First-principles data

AlAs | DFT-PBE | volume 23.5 Å³/atom [measured: volume 22.67 Å³/atom (diffraction)]
rock-salt PbS | RPBE | top Γ-point phonon frequency ν_max with the long-range dipole-dipole (LO-TO) correction 205 cm-1 | ωLO(q → 0) 205 cm-1 [measured: zone-centre LO phonon 212 cm⁻¹ (single crystal, 298 K, infrared reflectivity oscillator fit)]
CaCl2-type Br2Ca [Pnnm] | DFT-HSE06 | calculated band gap 5.87 eV
LiSrAl3N4 [P-1], on the r2SCAN structure | HISS | calculated smallest direct gap 5.06 eV
AsCNb2 MAX phase | r²SCAN+D3 | volume 14.2 Å³/atom
chalcopyrite As2CdGe | rev-vdW-DF2 | volume 25.7 Å³/atom
α-quartz GeO2 [P3121] | DFT-r2SCAN | E_coh 4.89 eV atom⁻¹ [measured: cohesive energy 4.9094 eV per atom (hexagonal, 0 K)]
EuIn2As2 [P63/mmc] | r²SCAN+rVV10 | magnetic moment per atom 1.40 μB/atom [measured: saturation moment per atom 1.4 μB (hexagonal, single crystal, in a saturating field, 5 K, SQUID magnetisation)]
tetragonal B2CNi2Y [I4/mmm] | vdW-DF-cx | a 3.514 Å | c 10.363 Å [measured: a = 3.53, c = 10.57 Å (body-centered tetragonal, single crystal, x-ray diffraction)]
tetragonal CuN3 [I41/a] | DFT-r2SCAN | formation energy 0.60 eV atom⁻¹ [measured: formation enthalpy 66.7 kcal/mol (298 K, azide)]
orthorhombic PrPt [Pnma] | optB86b-vdW | a 7.345 Å | unit-cell parameter b 4.610 Å | c 5.728 Å
aluminate sodalite Al6Ca4O16W [I-43m] | revPBE | bulk elastic modulus 78 GPa [measured: Al6Ca4O16W (sodalite type): bulk modulus 59 GPa]
spinel MnO4V2 | r²SCAN+U | formation energy -2.42 eV atom⁻¹
NaCl-type BrNa | r²SCAN+rVV10, at 300 K with vibrations | volume 26.5 Å³/atom [measured: volume 26.65 Å³/atom (305 K, diffraction)]
alpha-GeTe | vdW-DF-cx | formation energy -0.10 eV atom⁻¹ [measured: formation enthalpy -7.8 kcal/mol (298 K)]
stannite-type Cu2Se4SnZn, at the r2SCAN geometry | HISS | calculated smallest direct gap 1.01 eV [measured: Cu2Se4SnZn (tetragonal, I-4): band gap 1.0 eV]
tetragonal STl [I4/mcm], geometry optimized at the r²SCAN+rVV10 level | G0W0@PBE | calculated smallest direct gap 1.61 eV [measured: STl (STl II, α-NaFeO2 type, R-3m): optical gap 1.0 eV (298 K, high-pressure phase retained at ambient pressure, uncertainty 0.1 eV, optical absorption)]
spinel ZnCr2S4 [Fd-3m] | optB86b-vdW | a 9.946 Å [measured: a = 9.94 Å (H1_1 (spinel type), diffraction)]
iridarsenite (IrAs2) [P21/c] | HSE06+D3 | calculated smallest direct gap 1.79 eV
monoclinic BiCdClO2 [P21/m] | r²SCAN, corrected for spin-orbit coupling | formation energy -1.30 eV atom⁻¹
rock-salt AgCl, at the r2SCAN geometry | an optimally tuned hybrid with spin-orbit coupling | calculated smallest direct gap 5.77 eV [measured: smallest direct gap 5.1 eV (roughly, at an unstated temperature, from the absorption edge)]
tetragonal PdSe [P42/mbc] | DFT-PBE | volume 20.5 Å³/atom [measured: volume 19.50 Å³/atom (153 K, diffraction)]
lacunar spinel GaV4Se8 [F-43m] | DFT-PBEsol | a 10.049 Å [measured: a = 10.135 Å (diffraction)]
C40 Si2V | revPBE+D3 | volume 11.9 Å³/atom [measured: volume 12.82 Å³/atom (diffraction)]